rigid-ion Morse (force field) gives CoO in R3m (-3% biaxial strain in the (0001) plane) a volume of 11.6 Å³ per atom. As measured, unstrained CoO (Fm-3m) has a volume of 9.71 Å³/atom (diffraction).
DFT (PBEsol) predicts that Hf2Ag in I4/mmm, #139 has a density of states within about 0.2 eV of the Fermi level of 0.416 states/eV per atom and a mean Fermi velocity of 4.686 10⁵ m/s.
DFT (PBEsol) gives PbSnSbCl in R3m (+2% biaxial strain in the (0001) plane) (remark: without LO-TO splitting) a top optical phonon of 128 cm⁻¹.
MACE-MPA-0+D3(BJ) (machine-learned potential) gives Sc4In2GaAlN8 in Cm, #8 ([010] axis strained uniaxially by +3%) a volume of 11.2 Å³ per atom.
PBE+U predicts that sinoite (disilicon dinitride oxide) has a calculated band gap of 4.93 eV.
DFT (PBEsol) predicts that spinel GeFe2O4 (biaxially strained by +2.4% in the (110) plane) has a volume of 10.6 Å³ per atom. In the lab, unstrained GeFe2O4 (Fd-3m) shows a volume of 10.63 Å³/atom (diffraction).
MACE-MPA-0 (machine-learned potential) gives Mo2Zr2TiN5 in R-3m a shear modulus (Hill average) of 90.87 GPa, a Young's modulus (Hill average) of 242.6 GPa, an elastic constant C11 of 345.7 GPa, an elastic constant C12 of 174.4 GPa, an elastic constant C13 of 208.4 GPa and an elastic constant C33 of 328.7 GPa.
DFT (PBEsol) gives MgRuO3 in R-3, #148 (at the lattice parameters of MgFeO3) a net moment of 0.08 μB per atom.
DFT (PBEsol) predicts that ilmenite-type manganese metastannate (biaxially strained by -1.5% in the (0001) plane) has a lattice constant a of 5.282 Å, a lattice constant c of 14.64 Å, a density of 6.246 g/cm³, a mean distance to the nearest neighbour of 2.052 Å, a shortest distance from Mn to its first shell of neighbours of 2.079 Å and a longest distance from Mn to its first shell of neighbours of 2.285 Å. In the lab, unstrained MnSnO3 (R-3) shows a = 5.359, c = 14.505 Å (diffraction).
PBE+D3(BJ) predicts that HfZrS3Se in P3m1, #156 (biaxially strained by +1.2% in the (0001) plane) has a calculated smallest direct gap of 1.264 eV.
r2SCAN meta-GGA predicts that IrNi3Si4 in R3, #146 has a density of states within about 0.2 eV of the Fermi level of 0.259 states/eV per atom.
r2SCAN meta-GGA predicts that Pb9Si7 in Cm has an energy of formation of 0.38 eV per atom.
PBE+D3(BJ) gives Sn2S2SeTe in P3m1, #156 (biaxially strained by +2% in the (0001) plane) a strain normal to the (0001) plane of -1.926 %.
r2SCAN+D3(BJ)-ATM gives GaN (gallium(III) nitride) (biaxially strained by -1.5% in the (0001) plane) a volume of 11.0 Å³ per atom. When unstrained GaN (P63mc) is measured, the volume is 11.52 Å³/atom (diffraction).
PBE+D3(BJ) predicts that MoReS3Se in Pmm2, #25 has a density of states within about 0.4 eV of the Fermi level of 0.426 states/eV per atom.
DFT (PBE) predicts that Pt3PdGeSi3 in Pm, #6 (under biaxial strain of +3% in the (010) plane, other dimensions fixed) has a density of states within about 0.2 eV of the Fermi level of 0.285 states/eV per atom, an energy relative to the unstrained cell of 27.62 meV/atom and a mean in-plane stress, positive in tension of 8.623 GPa.
HSE06@PBE predicts that MgZnO2 in R3m (+1.6% biaxial strain in the (0001) plane) has a calculated smallest direct gap of 3.406 eV. As measured, MgZnO2 (alloy, P63mc) has a band gap of 4.5 eV (film).
SevenNet-l3i5 (machine-learned potential) predicts that HfGeSi2O8 in I-4m2, #119 has a lowest optical phonon at the zone centre (negative if imaginary) of -113.8 cm⁻¹.
PET-MAD-S 1.6 (machine-learned potential) gives Hf3Al3C5 in P63/mmc (+1% biaxial strain in the (0001) plane, other dimensions held) an energy relative to the unstrained cell of 3.949 meV/atom and a mean in-plane stress, positive in tension of 5.172 GPa.
GFN1-xTB (tight binding) gives Al2PAs in F-43m, #216 a shear modulus (Hill average) of 33.35 GPa, a Young's modulus (Hill average) of 86.15 GPa, a highest zone-centre vibration of the computed cell of 388.4 cm⁻¹ and an energy relative to the R3m order of 0.215 meV/atom.
DFT-LDA predicts that CsTlI3 in Pm-3m, #221 has a volume of 43.4 Å³ per atom.
r2SCAN meta-GGA predicts that a two-dimensional structure of In2SeS has a mean in-plane Young's modulus of the sheet of 56.01 N/m.
r2SCAN meta-GGA gives ScSn3Si4 in Pm-3m, #221 a volume of 22.0 Å³ per atom.
LAK predicts that PtNiGe2 in Pmc21, #26 has a density of states within about 0.2 eV of the Fermi level of 0.268 states/eV per atom.
DFT (PBEsol) gives TaCo2Al in P4/mmm, #123 ((110)-layered antiferromagnetic order) a volume of 12.7 Å³ per atom.
rev-vdW-DF2 gives a two-dimensional structure of WS2 (tungsten disulphide) a mean in-plane Young's modulus of the sheet of 146.2 N/m.
DFT (PBEsol) predicts that Ge2Si3C5 in R3m, #160 has a volume of 10.9 Å³ per atom.
DFT (PBEsol) gives Fe6GaSn in P-6m2, #187 (ferromagnetic order) a volume of 12.5 Å³ per atom.
SevenNet-0 (machine-learned potential) predicts that BaSrHfZrO6 in P4/nmm, #129 (shear strain of +1.5% between the [001] and [110] directions) has an energy relative to the unstrained cell of 0.806 meV/atom and a shear stress of 1.166 GPa.
PBE+D3(BJ) predicts that CuAu-ordered Ga2PAs ([001] axis strained uniaxially by -0.5%) has an energy relative to the unstrained cell of -0.411 meV/atom and a uniaxial stress, positive in tension of -0.403 GPa.
PET-OMAD-S (machine-learned potential) predicts that Sc5Al2N7 in C2/m, #12 has a shear modulus (Hill average) of 155.9 GPa and a Young's modulus (Hill average) of 375.3 GPa.
MACE-MPA-0 (machine-learned potential) predicts that TiNbO4 in R-3m, #166 has a lowest optical phonon at the zone centre (negative if imaginary) of 45.05 cm⁻¹.